SrV2O6 (strontium vanadium oxide) (No. 12)
functional: r2SCAN
mean atomic volume: 15.4 Å³/atom
experimental value: SrV2O6 (Pnma): volume = 12.49 Å³/atom (diffraction)

V5WSi2 (vanadium tungsten silicide) (No. 31)
functional: isotropic Eliashberg theory in r2SCAN
isotropic Eliashberg Tc: 28.0 K